- Na3MgHP2O8 in P-1: r²SCAN volume 10.8 Å³/atom [lab value: volume = 10.91 Å³/atom (293 K, diffraction)]
- H$_{3}$Lu$_{3}$SeTe$_{2}$ in P3m1, No. 156: vdW-DF-cx volume 17.0 Å³/atom
- SrMgSiSe4 in Ama2: GGA-PBE volume 27.7 Å³/atom
- CeMoO$_{3}$ in Pnma, No. 62: r2SCAN+U volume 13.3 Å³/atom
- LiBe(SO4)F in P21: r²SCAN volume 11.6 Å³/atom
- cesium hexafluorotantalate in P4$_{2}$/mcm, No. 132: r²SCAN volume 20.9 Å³/atom
- CrO$_{6}$RaSbSr in F$\bar{4}$3m, No. 216: r²SCAN volume 13.0 Å³/atom
- Cl$_{9}$P in C2, No. 5: r2SCAN+rVV10 volume 30.2 Å³/atom
- Li$_{3}$Mo$_{3}$O$_{8}$ in R3m, No. 160: r²SCAN volume 10.5 Å³/atom
- P$_{2}$S$_{7}$Sn$_{3}$ in R3, No. 146: r2SCAN+rVV10 volume 25.5 Å³/atom
- hafnium oxide in P4/nmm, No. 129: HSE volume 10.2 Å³/atom [lab value: HfO2 (P21/c): volume = 11.53 Å³/atom (diffraction)]
- MgMn$_{3}$SrTe$_{5}$ in C222$_{1}$, No. 20: r²SCAN volume 27.6 Å³/atom
- KIO4 in I41/amd: r²SCAN volume 19.8 Å³/atom [lab value: KIO4 (I41/a): volume = 17.49 Å³/atom (diffraction)]
- Cu$_{3}$S$_{4}$Si in Pmn2$_{1}$, No. 31: GGA-PBE volume 17.9 Å³/atom
- AuYb in Pnma, No. 62: r²SCAN volume 24.0 Å³/atom [lab value: AuYb (Pm-3m): volume = 23.02 Å³/atom (diffraction)]
- Li5Co2F12 in C2: r2SCAN+U volume 10.8 Å³/atom